We ran OFR2 on a 2D sheet of triclinic SnAu2F8 (P-1) (2 layers) and found that its electron affinity is 7.07 eV.

We ran DFT (PBEsol) on a (10-11)-oriented surface of rhombohedral hexalithium uranate (Li6UO6) (R-3m) (15.5 Å film) and found that its electron affinity is 2.55 eV.

When a (001)-oriented surface of triclinic NaSO4 (P-1) (5.8 Å film) is calculated with HISS, the electron affinity is 1.43 eV.

When a (001)-oriented surface of orthorhombic CuPdBiSe3 (P212121) (13.3 Å film) is calculated with DFT (r2SCAN), the electron affinity is 4.57 eV.

When a sheet of HfSeTe (Cm) (1 layer) is calculated with r2SCAN+D3(BJ), the electron affinity is 4.76 eV.

When a 2D sheet of monoclinic WMoS3Se (C2/m) (1 layer) is calculated with r2SCAN+D3(BJ) (remark: doubtful), the electron affinity is 3.92 eV.

We ran DFT-LDA on a (110)-oriented surface of orthorhombic TiSnS4 (Imma) (7.5 Å film) and found that its electron affinity is 5.62 eV.

We ran DFT (r2SCAN) on a 2D sheet of orthorhombic ScInTe3 (Cmc21) (2 layers) and found that its electron affinity is 4.58 eV.

When the (10-10) surface of wurtzite CdTe (P63mc) (11.9 Å film) is calculated with PBE0@PBE, the electron affinity is 3.52 eV. Measurements on CdTe (F-43m) find an electron affinity of 4.28 eV.

We ran r2SCAN+D3(BJ) on a 2D sheet of triclinic ScSe2 (P-1) (3 layers) and found that its electron affinity is 4.76 eV.

When a (100)-oriented surface of orthorhombic Ag2SnS2Te (Cmc21) (12.3 Å film) is calculated with hybrid DFT (HSE06), the electron affinity is 3.94 eV.

We ran SCAN+rVV10 on a (010)-oriented surface of monoclinic InGa2P2Sb (Cm) (4.1 Å film) and found that its electron affinity is 3.62 eV.

When a 2D sheet of monoclinic ZrSnS4 (P21/m) (1 layer) is calculated with HSE06+D3, the electron affinity is 5.06 eV.

We ran mBEEF on the (100) surface of Mg2AgGaSe4 (I-42m) (14.9 Å film) and found that its electron affinity is 4.87 eV.

When the (110) surface of Sr2PtH6 (Cmce) (7.7 Å film) is calculated with rev-vdW-DF2, the electron affinity is 2.16 eV.

When the (100) surface of BeCdSe2 (Pna21) (16.8 Å film) is calculated with DFT (r2SCAN), the electron affinity is 3.69 eV.

When a (110)-oriented surface of anatase-type zirconium oxide (4.2 Å film) is calculated with HSE06@PBE, the electron affinity is 1.83 eV. Experiment gives ZrO2 (phase not stated) an electron affinity of 2.5 eV.

We ran HLE16 on a (001)-oriented surface of monoclinic Ba2Ag2S2Se (C2/m) (11.9 Å film) and found that its electron affinity is 2.86 eV.

We ran PBEsol+D3 on a (010)-oriented surface of monoclinic InGaPSb (Cm) (8.5 Å film) and found that its electron affinity is 3.81 eV.

When a (110)-oriented surface of cubic Ra2PbTeO6 (Fm-3m) (6.2 Å film) is calculated with HISS, the electron affinity is 2.11 eV.

When the (010) surface of Sr2OTe (Cmcm) (14.6 Å film) is calculated with hybrid DFT (HSE06), the electron affinity is 1.36 eV.

We ran DFT (PBEsol) on the (100) surface of Cd2Zn3S4Se (Imm2) (5.9 Å film) and found that its electron affinity is 3.95 eV.

We ran DFT (r2SCAN) on a (100)-oriented surface of alpha-sodium monouranate (5.7 Å film) and found that its electron affinity is 3.42 eV.

When a 2D sheet of HfSnPtSe6 is calculated with HISS, the electron affinity is 4.61 eV.